Calculated properties

formula  space group  case  functional  remark  result  observed
fluorine-on-oxygen substitutional defect in amorphous indium-gallium-zinc oxide (In:Ga:Zn molar ratio of 4:1:1)  -  O site, original bond lengths Ga–O 1.98 Å, Zn–O 2.05 Å, In–O 2.11 and 2.21 Å  r²SCAN  a learned potential made the glass; not checked against measurements; one site in one model; may include the glass's own relaxation; in a larger cell the conduction band may take its electrons  transition level below conduction band (+1/-1) -0.93 eV  -
hydrogen-assisted abstraction MoO2I2* + H* → MoO2I* + HI* on Mo(110) precovered with 10.7 H per nm²  -  lateral cell area: 1.12 nm²  harmonic transition-state theory on r²SCAN+rVV10//rev-vdW-DF2  the same calculation in rev-vdW-DF2 missed its lab check on clean surfaces' barriers; it may split as it lands; only an estimate, as no saddle converged; may be too fast, as any rise to the separated fragments isn't counted  log10 of the forward rate constant in s⁻¹ (200 °C, per site at unit coverages) -14.1; log10 of the forward rate constant in s⁻¹ (300 °C, per site at unit coverages) -9.3; log10 of the forward rate constant in s⁻¹ (400 °C, per site at unit coverages) -5.9  -
EI fragmentation Ru(CO)2(PH3) + e⁻ → [CO]⁺ + Ru(CO)(PH3) + 2e⁻ (gas phase)  -  -  r²SCAN-D4//ωB97X-D3(BJ)  not checked against measurements; a ground state's spin is unsure  thermochemical threshold energy at 0 K 15.97 eV  -
reaction SnCl2(g) + SiH4(g) → Sn(SiH3)Cl(g) + HCl(g)  -  -  ωB97X-D3(BJ)  -  activation entropy at 298 K and 1 bar (from separated reactants, singlet path) -126.7 J/(mol K); zero-point contribution to the activation enthalpy (from separated reactants, singlet path) -4.6 kJ/mol  -
gaseous P(iPr)Cl2  -  -  PBE0-D3(BJ)  -  dipole moment 2.46 D; HOMO energy -7.32 eV; computed HOMO-LUMO gap 6.42 eV; zero-point energy 256.9 kJ/mol; standard entropy at 298 K 381 J/(mol K); harmonic wavenumber of the strongest infrared band 510 cm-1  -
orthorhombic Ir2SrB2  Fddd  lattice parameters a < b < c  r²SCAN  -  lattice constant a 6.072 Å; lattice constant b 9.416 Å; lattice constant c 10.695 Å  a = 6.027 Å (axes reordered to a<b<c, on the paper's own axes)
cubic yttrium oxide  -  Ru_i center  r²SCAN with HSE06 band edges  a lower state may be missing; less sure for a partly filled d or f shell; the host's gap may be too narrow  transition level above valence band (+2/+1) 3.60 eV; transition level below conduction band (+2/+1) 2.05 eV; transition level above valence band (+1/0) 4.12 eV; transition level below conduction band (+1/0) 1.54 eV; transition level above valence band (0/-2) 4.75 eV; transition level below conduction band (0/-2) 0.91 eV  -
Ga2O3 in the amorphous phase  -  O atom (bonded to 3 Ga; 2.86 Å from the defect) at interstitial H (charge -1; as H on metal; nearest metals Ga at 1.6 Å, Ga at 2.4 Å, Ga at 2.6 Å, Ga at 2.9 Å and Ga at 2.9 Å)  r²SCAN  such values missed their lab check; a learned potential made the glass; the structure isn't a minimum in HSE06; usually not the lowest form at this charge  quadrupole coupling C_Q of ¹⁷O 3.23 MHz; field-gradient asymmetry η 0.87  -
trigonal ditantalum nitride  P-3m1  Cl randomly substituted for N, 9% of N sites, equivalent to 3.0 per 100 total lattice sites  LDA on PBEsol geometries  many defects may have changed form on relaxing  density of states at the Fermi level 0.43 states/(eV atom)  -
clean (110)-oriented InP surface  -  surface In atom (bonded to 3 P, and to O of the adsorbate; 0.5 Å below the adsorbate-free surface's top heavy atom) beside intact adsorbed MeOH, θ = 0.68 nm⁻²  HSE06 ΔSCF on r²SCAN+rVV10 geometries  its lab check passed, but had no case like this; its calibration, in a metal, may not carry over  core-level In 3d5/2 binding energy (from the vacuum level of the adsorbate-free surface, calibrated to one measured line) 449.31 eV  -
polar o-phase (Pca21) ZrO2 (110) film with 12 layers of metal ions and vacuum on both sides  -  bulk P ∥ c, clean slab  r²SCAN on r²SCAN+rVV10 geometries  not checked against measurements  surface energy (mean of both faces) 1.66 J/m²; energy relative to the bulk monoclinic (P21/c) phase 370.1 meV per cation; energy of the crystal that it was cut from relative to the bulk monoclinic (P21/c) phase 50.0 meV per cation; magnitude of the difference between its faces' vacuum levels 0.01 eV  -
α-PbO2-type TiO2 with 1 Zn for Ti and 1 O vacancy in 16 formula units  -  lowest arrangement found, stress-free, space group P1  r²SCAN+rVV10  not checked against measurements; the α-PbO2-type cell's phonons weren't tested  mean bond length of Ti 1.932 Å; effective coordination number of Ti 5.4; mean bond length of Zn 2.008 Å; effective coordination number of Zn 4.9  -
rutile titanium dioxide  -  Va_Ti center, charge 0, spin 1, about C1 symmetry, nucleus: O with 1 O at 1.21 Å and 2 Ti at 2.41 to 2.61 Å, 1.21 Å from the atom with the most spin  PBEsol on HSE06 geometries  the state is in doubt  isotropic ¹⁷O hyperfine coupling a -14.4 MHz; axial ¹⁷O hyperfine coupling b (A∥ = a + 2b) 35.6 MHz; quadrupole coupling eQVzz/h of ¹⁷O -9.58 MHz; net spin on the atom (in its Voronoi cell) 0.800 electrons  -
adsorbed Mo5 cluster on the basal plane of monolayer 1T-PtSe2  -  lowest total energy among the structures sampled, no cluster-surface reaction  PBEsol  the same calculation in r2SCAN+rVV10 missed its lab check; rests on an intact structure that is metastable against reacting with the surface; the program warned about an electronic state  binding energy per atom against isolated adatoms (positive if bound) 1.93 eV; energy to detach one atom as an isolated adatom 2.71 eV  -
Cl/NbSi2(10-12) (adatom, Si-terminated surface, preadsorbed I at 5.2 nm⁻²)  -  lateral cell area: 1.53 nm²  rev-vdW-DF2  -  shortest bond from adsorbate Cl to surface Si 2.12 Å  -
NiSi2(111) surface reaction of H2O* with O* to yield 2 OH* (terminating layer Si)  -  -  rev-vdW-DF2  not checked against measurements  reaction energy (each species adsorbed separately) -1.94 eV  -